Simulation summary

rigid-ion Morse (force field) predicts that MgLi2SiO4 (P-3m1) has a lowest zone-center optical phonon frequency (negative if imaginary) of -314.1 cm⁻¹.

PBEsol predicts that YNbO4 (P-4m2) (remark: doubtful) has a conduction-band effective mass of 0.60 m0.

r2SCAN gives YIn4N5 (I4/m) (-0.75% equibiaxial strain in (001)) a mean atomic volume of 13.0 Å^3/atom.

PBE gives Co4Cd8C (Fd-3m) a lattice parameter along the a axis of 12.07 Å.

MACE-MPA-0 (machine-learned potential) gives Ba2CaOsO6 (Fm-3m) a mean atomic volume of 15.1 Å^3/atom. Experiment gives it a volume of 14.60 Å³/atom (diffraction).

PBE+D3(BJ) predicts that HfSeS (P-3m1) (+3% (0001) biaxial strain, out-of-plane dimension fixed) (remark: without LO-TO splitting) has a highest optical phonon frequency at Γ of 301 cm⁻¹.

PBE predicts that HfZrGe2O8 (I-4) (+2% (100) biaxial strain, out-of-plane dimension fixed) has an avg. NN distance rNN of 1.875 Å, a smallest first-neighbour distance of germanium of 1.818 Å and a distance from Ge to its farthest first-shell neighbor of 1.822 Å.

GFN1-xTB (tight binding) gives hexagonal gallium nitride (+1.5% equibiaxial strain in (11-20)) an elastic strain energy of 3.548 meV/atom and a mean in-plane normal stress in the tension-positive convention of 2.874 GPa.

PBE predicts that FePb2 (P4_2/mnm) (remark: doubtful) has a mean atomic volume of 24.9 Å^3/atom.

optB88-vdW predicts that mercury sulfide (P3_121) (at 1 GPa) has a DOS within ~0.2 eV of EF of 0.401 states/eV per atom.

MACE-MPA-0 (machine-learned potential) gives CoNiGeSi (Pm) a mean atomic volume of 12.6 Å^3/atom.

rev-vdW-DF2 gives galena (lead sulfide) (Fm-3m) (under uniaxial strain of +2.4% in the [001] direction) a conduction-band effective mass of 0.15 m0. In experiments on unstrained PbS (halite, Fm-3m), the electron mass is 0.16 m_e (density-of-states).

PBE gives Fe3Co5 (Pmm2) (under uniaxial strain of -1.5% in the [001] direction) a lattice parameter along the a axis of 2.858 Å, a lattice constant b of 4.000 Å, a lattice parameter c of 7.913 Å, a ρ_calc of 8.486 g/cm³, an avg. NN distance rNN of 2.418 Å and a smallest first-neighbour distance of iron of 2.392 Å.

PBE predicts that GeHfO4 (Cmmm) (same cell size and shape as GeTiO4) has a relative permittivity εr (electronic contribution, averaged over directions) of 4.467.

HSE06 gives In5AlN6 (P-4m2) a theoretical min. direct gap of 0.981 eV.

SCAN gives W3MoO12 (P4) (remark: doubtful: it includes the strain energy of another functional's geometry) an E_f of -2.22 eV atom⁻¹.

LDA predicts that HfZrSi2O8 (I-4) has an E_f of -3.60 eV atom⁻¹.

WC predicts that Ti4C3N (R-3m) has a DOS within ~0.2 eV of EF of 0.208 states/eV per atom.

SevenNet-l3i5 (machine-learned potential) gives CoAl3 (Pm-3m) (under uniaxial strain of -2.4% in the [111] direction) an elastic strain energy of 3.444 meV/atom and a uniaxial stress (tension positive) of -3.451 GPa.

LDA gives MnSiSb2 (P3m1) a lattice parameter along the a axis of 3.951 Å, a lattice parameter c of 7.493 Å, a ρ_calc of 5.354 g/cm³, an avg. NN distance rNN of 2.557 Å, a smallest first-neighbour distance of manganese of 2.542 Å and a distance from Mn to its farthest first-shell neighbor of 2.554 Å.

MACE-MPA-0 (machine-learned potential) gives SnSi2GeS8 (P2) (remark: doubtful: it relaxed to a cell whose proportions differ from the given one's by over 8%; without LO-TO splitting) a highest optical phonon frequency at Γ of 535 cm⁻¹.

MACE-MPA-0 (machine-learned potential) predicts that Rh3Pd2Ni2 (R3m) has an arithmetic mean of the Voigt and Reuss shear moduli of 95.85 GPa, an E_VRH of 249.7 GPa, an elastic stiffness constant C11 of 366.1 GPa, an elastic stiffness constant C12 of 148.1 GPa, an elastic stiffness constant C13 of 125.4 GPa and an elastic stiffness constant C33 of 368.7 GPa.

rigid-ion Morse (force field) predicts that rutile GeO2 (P42/mnm) has a mean atomic volume of 9.4 Å^3/atom. In the lab, GeO2 (P42/mnm) shows a volume of 9.21 Å³/atom (diffraction).

PBE gives Pb4MgSe3Te2 (R3m) a ρ_calc of 7.388 g/cm³, an avg. NN distance rNN of 3.080 Å, a lattice parameter along the a axis of 4.389 Å, a lattice parameter c of 54.38 Å and an average Mg-site bond length (6 nearest neighbors) of 2.899 Å.

PBEsol gives ScSr2NbO6 (P4/mmm) (remark: doubtful) a hole effective mass (harmonic mean over directions) of 1.399 m0.

PBE predicts that CdO (Fm-3m) has an E_f of -1.02 eV atom⁻¹. Experimentally, it has a formation enthalpy of -258.2 kJ/mol (fcc, 298 K).

MACE-MPA-0 (machine-learned potential) gives Pb2ZrRuO6 (I4/m) (remark: without LO-TO splitting) a highest optical phonon frequency at Γ of 713 cm⁻¹.

PBEsol gives Li2TaNbO6 (R3) (under uniaxial strain of +2% in the [0001] direction) a lattice parameter along the a axis of 5.110 Å, a lattice parameter c of 14.07 Å, a ρ_calc of 6.009 g/cm³, an avg. NN distance rNN of 1.930 Å, a smallest first-neighbour distance of niobium of 1.896 Å and a distance from Nb to its farthest first-shell neighbor of 2.101 Å.

PBEsol predicts that Mg4HgO5 (R-3m) has a theoretical E_gap of 1.22 eV.

rev-vdW-DF2 predicts that SiMo4Ge7 (Pm) (+1% (001) biaxial strain, out-of-plane dimension fixed) has a DOS within ~0.4 eV of EF of 0.156 states/eV per atom, an elastic strain energy of 3.547 meV/atom and a mean in-plane normal stress in the tension-positive convention of 3.449 GPa.

PBE gives Ga2Al2As3Bi (Pm) (under uniaxial strain of +1% in the [100] direction) a lattice parameter along the a axis of 7.316 Å, a lattice constant b of 4.170 Å, a lattice parameter c of 7.270 Å, a ρ_calc of 4.993 g/cm³, an avg. NN distance rNN of 2.527 Å and a smallest first-neighbour distance of aluminum of 2.474 Å.

r2SCAN predicts that Li4Au2AgAl (R-3m) (remark: doubtful: it includes the strain energy of another functional's geometry) has an E_f of -0.37 eV atom⁻¹.